Simulation summary

Q: What does HSE06 give for Sr5Nb4O15 (P-3c1)?
A: The calculated lowest direct bandgap is 4.50 eV.
When it is measured, the band gap is 4.04 eV (powder, diffuse reflectance onset).

Q: What does r2SCAN+rVV10 give for Mg4Nb2O9 (P-3c1)?
A: The calculated lowest direct bandgap is 4.15 eV.

Task: estimate the vdW-DF-cx result for NiO (Fm-3m).
Answer: ΔHf -0.7 eV atom⁻¹
Experimentally, NiO (Fm-3m) has a formation enthalpy of -58.4 kcal/mol (NaCl type, 298 K).

Task: estimate the HISS result for antifluorite dimagnesium germanide (at the r2SCAN geometry).
Answer: calculated electronic band gap 0.7 eV
In the lab, it shows a band gap of 0.54 eV (antifluorite, 298 K, indirect).

Q: What does vdW-DF3-opt2 give for Rb2CO3 (P21/c)?
A: The length of lattice vector a is 5.864 Å, the lattice parameter b is 10.131 Å, the cell parameter along the c axis is 7.124 Å and the β is 99.29 deg.

Q: What does r2SCAN+D3 give for chalcopyrite copper gallium disulfide (remark: the highest of several in any direction)?
A: The ωLO(q → 0) is 397 cm⁻¹.

Q: What does HSEsol give for perovskite YTiO3?
A: The magnetization M is 0.2 μB/atom.
Experiment gives it a saturation moment per atom of 0.166 μB (single crystal).

Q: What does r2SCAN give for rutile-type chromium(IV) oxide?
A: The atomic volume is 9 Å³ per atom.
Experimentally, it has a volume of 9.50 Å³/atom (diffraction).

Q: What does optB86b-vdW give for SeCl4 (C2/c)?
A: The atomic volume is 26 Å³ per atom.
In experiments on SeCl4 (C2/c), the volume is 27.18 Å³/atom (diffraction).

Q: What does HSE06+D3 give for gamma-caesium lead iodide?
A: The calculated electronic band gap is 2.3 eV.

Q: What does r2SCANh give for euclase (BeAlSiO4(OH))?
A: The second-order elastic constant C33 is 332 GPa, the second-order elastic constant C44 is 111 GPa and the second-order elastic constant C66 is 84.5 GPa.

Task: estimate the MS2 result for Fe2CoGa (F-43m) (remark: in its own antiferromagnetic order).
Answer: magnetization M 0.0 μB/atom
Experimentally, Fe2CoGa (L2_1, Fm-3m) has a saturation moment per atom of 1.27 μB.

Task: estimate the RPBE result for normal spinel ZFO.
Answer: second-order elastic constant C33 194 GPa, second-order elastic constant C44 75.0 GPa and second-order elastic constant C66 75.0 GPa
Measurements on it find a C44 of 75.9 GPa (single crystal, 0 K, ultrasound velocity).

Task: estimate the PBEsol result for MnGeO3 (Pbca).
Answer: longitudinal sound speed cl 5.50 km/s, shear wave velocity 2.79 km/s and ΘD 405 K
Experimentally, it has a Debye temperature of 230 K (orthopyroxene (enstatite type), calorimetric, from heat capacity between 15.6 and 29 K). Experimentally, MnGeO3 (ilmenite structure, R-3) has a longitudinal speed of sound of 6.96 km/s (polycrystal) and a transverse speed of sound of 3.61 km/s (polycrystal).

Task: estimate the RPBE result for magnetoplumbite-type barium ferrite.
Answer: spin contribution to the Fe magnetic moment 3.64 μ_B and spin contribution to the O magnetic moment 0.41 μ_B
Experiment gives it an ordered moment of 4.27 μB (single crystal, for Fe, 4 K, single-crystal neutron diffraction).

Q: What does BEEF-vdW give for CaSnO3 (calcium tin oxide) (Pnma)?
A: The length of lattice vector a is 5.762 Å, the lattice parameter b is 8.019 Å and the cell parameter along the c axis is 5.595 Å.
As measured, CaSnO3 (Pnma) has a = 3.92 Å (perovskite, on the paper's own axes).

Q: What does BLYP give for orthoferrite TbFeO3 (remark: 4f moments left out)?
A: The spin contribution to the Fe magnetic moment is 3.54 μ_B.
When it is measured, the ordered moment is 4.8 μB (for Fe, 97 K).

Task: estimate the PET-OMATPES (a learned potential that was trained on r2SCAN), at its own relaxed structure and not DFT's result for CePt (Cmcm).
Answer: atomic volume 24 Å³ per atom
In the lab, it shows a volume of 23.78 Å³/atom (diffraction).

Task: estimate the vdW-DF-cx result for CaFe4Sb12 (Im-3).
Answer: magnetization M 0.1 μB/atom

Q: What does HSE06+D3 give for cubic gallium(III) nitride?
A: The calculated lowest direct bandgap is 3.17 eV.
As measured, it has a band gap of 3.28 eV (zinc blende, direct).

Q: What does revTPSS give for In4(P2S6)3 (P21/c) (remark: it relaxed far from the starting structure)?
A: The ΔHf is -0.4 eV atom⁻¹.

Task: estimate the BLYP result for ThS (thorium monosulphide) (Fm-3m).
Answer: length of lattice vector a 5.823 Å
As measured, it has a = 5.682 Å (face-centred cubic).

Task: estimate the MS2 result for CsTmZnTe3 (Cmcm) (remark: 4f levels left out).
Answer: calculated electronic band gap 1.5 eV

Q: What does HSE06 give for β-cadmium diphosphide (P43212) (at the r2SCAN geometry) (remark: on the structure from r²SCAN, of the electrons alone, at long wavelengths)?
A: The optical index n is 2.86 and the linear birefringence is 0.0961.
When it is measured, the refractive index is 3.422 (single crystal, at 632.8 nm, in the basal plane, 293 K).